Simulation summary

At the r2SCAN+D3(BJ) level, Cu2Te in Cmcm (-2% biaxial strain in the (010) plane) shows a mean atomic volume of 18.7 Å³ per atom. When MnGa2Se4 (I-4) is measured, the volume is 24.76 Å³/atom (diffraction). At the TPSS level, MnGa2Se4 in I-4 shows a mean atomic volume of 25.4 Å³ per atom. According to DFT-PBEsol, NiVO₄ (nickel vanadium oxide) in #13 (at a pressure of 4.5 GPa) has a mean atomic volume of 8.9 Å³ per atom. At the DFT-PBEsol level, Sr3PbSn2O9 in P-3m1 (at 4 GPa) shows a mean atomic volume of 13.6 Å³ per atom. At the DFT-PBEsol level, intermetallic Y₃Ni₄Pb₄ in #71 shows a mean atomic volume of 20.2 Å³ per atom. According to PET-OMat-S (machine-learned potential), intermetallic PdCu₃Au in #8 (at a pressure of 8 GPa) has a mean atomic volume of 13.2 Å³ per atom. According to DFT-PBEsol, intermetallic Ag₆Sn in #166 has a mean atomic volume of 17.6 Å³ per atom. At the DFT-r2SCAN level, CoPt6Sn in P4/mmm shows a mean atomic volume of 15.5 Å³ per atom. As measured, TaCo3 (Pm-3m) has a volume of 12.36 Å³/atom (diffraction). According to DFT-PBEsol, intermetallic TaCo₃ in #194 has a mean atomic volume of 11.5 Å³ per atom. According to r2SCAN+D3(BJ), FeBr4 in I-42m has a mean atomic volume of 30.2 Å³ per atom. Measurements on C14H8N2 (P21) find a volume of 10.79 Å³/atom (173 K, diffraction). At the r2SCAN+D3(BJ) level, C14H8N2 in P21 (remark: doubtful: two programs disagree under rVV10) shows a mean atomic volume of 10.1 Å³ per atom. According to r2SCAN+D3(BJ), intermetallic Au₃Ag₄Cu₂Sn₃ in #156 has a mean atomic volume of 18.2 Å³ per atom. At the OFR2 level, B19 NbPt shows a mean atomic volume of 16.0 Å³ per atom. At the GAM level, In₂AlN₂P in #156 shows a mean atomic volume of 17.5 Å³ per atom. At the DFT-PBEsol level, Hf3FeIr2 in P4/mmm (+1.2% biaxial strain in the (001) plane) shows a mean atomic volume of 16.5 Å³ per atom. At the DFT-HSE06 level, ordered MgS₀.₂₅Se₀.₅Te₀.₂₅ in #42 shows a mean atomic volume of 26.9 Å³ per atom.